Calculated properties

ZrSnS4 [P2/m] / PBE+D3(BJ) / volume: 22 Å³/atom
CrTiHfN3 [Imm2] / GGA-PBEsol / volume: 10 Å³/atom
RbCdBr3 [Pm-3m] / rev-vdW-DF2 / volume: 34 Å³/atom
PbSbAsO6 [P312] / LDA / volume: 13 Å³/atom
ordered In0.5Al0.5As0.5Sb0.5 [P3m1] / SevenNet-0 (machine-learned potential) / volume: 29 Å³/atom
WTiS4 [Imma] / r²SCAN / volume: 19 Å³/atom
coloradoite (HgTe) / PBEsol+D3(BJ) / volume: 33 Å³/atom [observed: volume = 33.50 Å³/atom (diffraction)]
Bi-I / PET-OMat-S (machine-learned potential) / volume: 37 Å³/atom [observed: volume = 35.38 Å³/atom (diffraction)]
δ-GaSe [P63mc] / rev-vdW-DF2 / volume: 25 Å³/atom [observed: volume = 24.41 Å³/atom (diffraction)]
CSi3 [P3m1] / LDA / volume: 14 Å³/atom
cubic LaTiO3 [Pm-3m] / GGA-PBE / volume: 12 Å³/atom [observed: volume = 12.05 Å³/atom (diffraction)]
Ca2Pd3AuSi4 [C222] / GGA-PBEsol / volume: 17 Å³/atom
ScInSi2O7 [C2] / GGA-PBEsol / volume: 12 Å³/atom
Sn4Ge3 [C2/m] / GGA-PBE / volume: 25 Å³/atom
Zr2AuSe4 [Fd-3m] / GGA-PBEsol / volume: 24 Å³/atom
ordered Sn0.75Ge0.25S2 [I-42m] / r2SCAN+D3(BJ)-ATM / volume: 25 Å³/atom
YCoC2 [Amm2] / PET-OMat-S (machine-learned potential) / volume: 12 Å³/atom
diamond-cubic Ge [Fd-3m] / LDA / volume: 22 Å³/atom [observed: volume = 22.64 Å³/atom (298 K, diffraction)]
Nb / r²SCAN / volume: 18 Å³/atom [observed: volume = 18.56 Å³/atom (diffraction)]
GdInO3 [C2/m] / GGA-PBE / volume: 15 Å³/atom [observed: GdInO3 (P63cm): volume = 14.27 Å³/atom (273 K, diffraction)]
Co2IrNiSi4 [Pm] / GGA-PBE / volume: 13 Å³/atom
Cd2PI [P3m1] / GGA-PBEsol / volume: 31 Å³/atom
BaSrZrSnO6 [P4_2/mmc] / GGA-PBEsol / volume: 14 Å³/atom
ordered Zn0.75Cd0.25Te0.75Se0.25 [R3m] / r²SCAN / volume: 29 Å³/atom
Ag2Ni2Cd3Sn3 [Pm] / MACE-MPA-0 (machine-learned potential) / volume: 21 Å³/atom
SiSSe [P3m1] / MACE-MPA-0+D3(BJ) (machine-learned potential) / volume: 20 Å³/atom
Fe4Co6Mn5Ni [Fmmm] / MEAM (force field) / volume: 12 Å³/atom
In4Ga2P3SbAs2 [Cm] / MACE-MPA-0 (machine-learned potential) / volume: 27 Å³/atom
PbSnSTe [R3m] / WC / volume: 29 Å³/atom
NiIrGe [P4/nmm] / GGA-PBEsol / volume: 13 Å³/atom
SnSiO4 [P21] / BLYP (remark: doubtful: it relaxed to a cell whose proportions differ from the given one's by over 8%) / volume: 16 Å³/atom
ordered Zn0.5Hg0.5S0.5Te0.25Se0.25 [Pm] / MACE-MPA-0 (machine-learned potential) / volume: 27 Å³/atom